{"compound": "tetragonal FePtNi₆", "space_group": "P4/mmm, tetragonal", "system": "+3% [100] uniaxial strain", "method": "EAM (force field)", "cell volume per atom [A^3/atom]": 11.3}
{"compound": "orthorhombic GeSi₃", "space_group": "Cmcm, orthorhombic", "system": "+1.5% [001] uniaxial strain", "method": "Tersoff (force field)", "cell volume per atom [A^3/atom]": 20.8}
{"compound": "Pt4Au3Ag2Sn3", "space_group": "P-3m1", "method": "DFT-PBEsol", "cell volume per atom [A^3/atom]": 17.4}
{"compound": "orthorhombic K₂AgVSe₄", "space_group": "Fddd, orthorhombic", "lab value": "volume 28.67 Å³/atom (diffraction)", "method": "DFT-PBE", "cell volume per atom [A^3/atom]": 30.5}
{"compound": "monoclinic MgZn₃O₄", "space_group": "Pm, monoclinic", "system": "Pm atomic arrangement with 42% mixed pairs", "method": "rigid-ion Morse (force field)", "cell volume per atom [A^3/atom]": 11.7}
{"compound": "hexagonal HfZrN₂", "space_group": "P6̄m2, hexagonal", "system": "+3.6% [0001] uniaxial strain", "method": "PET-MAD-S 1.6 (machine-learned potential)", "cell volume per atom [A^3/atom]": 12.1}
{"compound": "monoclinic SnSSe", "space_group": "Cm, monoclinic", "system": "(100) plane strained biaxially by -2.4%", "method": "PET-OMAD-S+D3(BJ) (machine-learned potential)", "cell volume per atom [A^3/atom]": 21.8}
{"compound": "hexagonal VN", "space_group": "P6₃/mmc, hexagonal", "lab value": "VN (Fm-3m): volume 8.79 Å³/atom (diffraction)", "method": "DFT (LDA)", "cell volume per atom [A^3/atom]": 8.2}
{"compound": "bct Sn", "space_group": "I4/mmm, tetragonal", "lab value": "volume 29.51 Å³/atom (diffraction)", "method": "DFT (LDA)", "cell volume per atom [A^3/atom]": 25.7}
{"compound": "tetragonal VTaO₄", "space_group": "P4̄m2, tetragonal", "system": "at 3 GPa", "method": "PET-OMat-S (machine-learned potential)", "cell volume per atom [A^3/atom]": 10.2}
{"compound": "hexagonal BaTiIr₆Si₄", "space_group": "P6/mmm, hexagonal", "method": "DFT-PBEsol", "cell volume per atom [A^3/atom]": 16.2}
{"compound": "HgZnTe2", "space_group": "P-4m2", "system": "-0.75% uniaxial strain along [110]", "method": "PET-OMat-S+D3(BJ) (machine-learned potential)", "cell volume per atom [A^3/atom]": 31.5}
{"compound": "rhombohedral BaAg₂Ga", "space_group": "R3̄m, rhombohedral", "method": "PET-MAD-S 1.6 (machine-learned potential)", "cell volume per atom [A^3/atom]": 26.3}
{"compound": "rhombohedral Hg₂SSe", "space_group": "R3̄m, rhombohedral", "method": "DFT (LDA)", "cell volume per atom [A^3/atom]": 21.1}
{"compound": "cubic In", "space_group": "Pm3̄m, cubic", "lab value": "In (I4/mmm): volume 26.14 Å³/atom (diffraction)", "method": "DFT-r2SCAN", "cell volume per atom [A^3/atom]": 27.7}
{"compound": "monoclinic TaNbN", "space_group": "Cm, monoclinic", "system": "(001) plane strained biaxially by +4.5%", "method": "DFT-PBEsol", "cell volume per atom [A^3/atom]": 13.8}
{"compound": "orthorhombic WIrO₄", "space_group": "Cmmm, orthorhombic", "system": "-1.6% [010] uniaxial strain", "method": "DFT (LDA)", "cell volume per atom [A^3/atom]": 10.6}
{"compound": "TiW", "space_group": "R-3m", "method": "DFT-PBEsol", "cell volume per atom [A^3/atom]": 16.1}
{"compound": "monoclinic Si₅C₃Ge₂", "space_group": "Cm, monoclinic", "system": "+3.6% [001] uniaxial strain", "method": "GFN1-xTB (tight binding)", "remark": "doubtful: this method may have relaxed the cell to another structure than the given one", "cell volume per atom [A^3/atom]": 15.6}
{"compound": "cubic MgEuNi", "space_group": "P2₁3, cubic", "method": "PBE+U", "cell volume per atom [A^3/atom]": 25.1}
{"compound": "monoclinic Cd₄S₂SeTe", "space_group": "Cm, monoclinic", "system": "+1.5% [010] uniaxial strain", "method": "DFT-PBEsol", "cell volume per atom [A^3/atom]": 27.9}
{"compound": "rhombohedral Sb₂S₃", "space_group": "R3̄m, rhombohedral", "lab value": "Sb2S3 (Pnma): volume 24.37 Å³/atom (diffraction)", "method": "vdW-DF-cx", "cell volume per atom [A^3/atom]": 24.1}
{"compound": "cubic Si₇Ge", "space_group": "P4̄3m, cubic", "method": "DFT-r2SCAN", "cell volume per atom [A^3/atom]": 20.4}
{"compound": "zinc-blende InP", "space_group": "F-43m", "lab value": "volume 25.27 Å³/atom (diffraction)", "method": "PET-MAD-S 1.6 (machine-learned potential)", "cell volume per atom [A^3/atom]": 25.7}